Calculated properties

Compound; Space group; System; Functional; Remark; Result; experimental value
MoBiF6; R-3, rhombohedral; Mo_Bi⁰ defect, 32-atom cell; MS-B86bl; -; "computed widest gap near the Fermi level 1.844 eV; computed gap between filled and empty levels 1.844 eV"; -
Al5As4Sb; Imm2; -; HSE06; -; "computed widest gap near the Fermi level 1.525 eV; computed gap between filled and empty levels 1.525 eV"; -
LiH2SeI; Pmma; Sb substituting for Se, 1 in 8; vdW-DF2; -; "computed widest gap near the Fermi level 1.603 eV; computed gap between filled and empty levels 0.541 eV"; -
Zn7Se5Te2; R3m, rhombohedral; Cl_Se defect (site 2 of 5), 1 in 15; HSE06; -; "computed widest gap near the Fermi level 1.057 eV; computed gap between filled and empty levels 0.000 eV"; -
LaBi2O4I; P4/mmm, tetragonal; -; M06-2X; -; "computed widest gap near the Fermi level 4.644 eV; computed gap between filled and empty levels 4.644 eV"; -
Cd6S4SeTe; R3; -; mBEEF; -; "computed widest gap near the Fermi level 1.426 eV; computed gap between filled and empty levels 1.426 eV"; -
RbCl2F; P4/mmm, tetragonal; Li_i⁰ defect, 32-atom cell; LDA; doubtful; computed widest gap near the Fermi level 0.897 eV; -
scheelite-type calcium molybdenum oxide; -; -; HSE06; -; "computed widest gap near the Fermi level 5.065 eV; computed gap between filled and empty levels 5.065 eV"; band gap 4.76 eV (single crystal, optical absorption edge)
Cd3ZnTe4; P-4m2; -; HSE06; -; "computed widest gap near the Fermi level 1.617 eV; computed gap between filled and empty levels 1.617 eV"; -
CaSc2MoO6; R3; neutral Sc-on-Mo antisite, 40-atom cell; HSE06; -; "computed widest gap near the Fermi level 2.006 eV; net spin moment of the cell 5 μB"; -
In3GaAs2Sb2; C2, monoclinic; -; HSE06; -; "computed widest gap near the Fermi level 0.376 eV; computed gap between filled and empty levels 0.376 eV"; -
indium sesquitelluride; Cm, monoclinic; Se_Te defect (3-fold site), 1 in 21; HSE06; -; "computed widest gap near the Fermi level 0.851 eV; computed gap between filled and empty levels 0.851 eV"; undoped In2Te3 (α, F-43m): band gap 1.2 eV (0 K)
Sn4Ge4SSe7; Pm, monoclinic; -; HSE06; -; "computed widest gap near the Fermi level 1.052 eV; computed gap between filled and empty levels 1.052 eV"; -
Ge3Zr2TiO9; P3; -; HISS; -; "computed widest gap near the Fermi level 4.096 eV; computed gap between filled and empty levels 4.096 eV"; -
Ba2La2ZnW2O12; R-3, rhombohedral; Nb_W defect, 1 in 4; r²SCAN+rVV10; -; "computed widest gap near the Fermi level 3.423 eV; computed gap between filled and empty levels 0.000 eV"; undoped Ba2La2ZnW2O12 (R-3): band gap 3.75 eV (powder, diffuse reflectance)
Lu2MoO6; I-42m; -; r2SCAN; -; "computed widest gap near the Fermi level 3.664 eV; computed gap between filled and empty levels 3.664 eV"; -
Cd2Al7GeAs8S2; Pm, monoclinic; close pair; HSE06; doubtful: a label or description may not fit the structure that was computed; computed widest gap near the Fermi level 0.978 eV; -
NaTl2BiI6; R3, rhombohedral; Pb_Tl defect (site 1 of 2), 25% Pb; HSE12s; -; "computed widest gap near the Fermi level 1.534 eV; computed gap between filled and empty levels 0.977 eV; net spin moment of the cell 1 μB; largest spin moment on one atom 0.359 μB"; -
diarsenic triselenide; C2/m, monoclinic; C_As defect (3-fold site), 1 in 12; r²SCAN+rVV10; -; "computed widest gap near the Fermi level 0.225 eV; computed gap between filled and empty levels 0.000 eV"; undoped As2Se3 (amorphous): optical gap 1.76 eV (298 K, Tauc gap)
WMoSSe3; -; v_Se⁰ defect (site 2 of 3) in a sheet, 36-atom cell; r2SCAN; -; "computed widest gap near the Fermi level 1.146 eV; computed gap between filled and empty levels 1.146 eV"; -
Pb7Se6Te; R-3m, rhombohedral; -; HSE06; -; "computed widest gap near the Fermi level 0.818 eV; computed gap between filled and empty levels 0.818 eV"; -
SnGe4SSe4; Cm, monoclinic; v_Se⁰ defect (site 4 of 4), 30-atom cell; SOGGA; -; "computed widest gap near the Fermi level 0.255 eV; computed gap between filled and empty levels 0.255 eV"; -
Hf2TiSe6; -; Hf_Ti⁰ defect in a sheet, 36-atom cell; r2SCAN; -; "computed widest gap near the Fermi level 0.533 eV; computed gap between filled and empty levels 0.533 eV"; -
BiSeO; I4/mmm, tetragonal; -; PBEsol; -; "computed widest gap near the Fermi level 0.293 eV; computed gap between filled and empty levels 0.293 eV"; -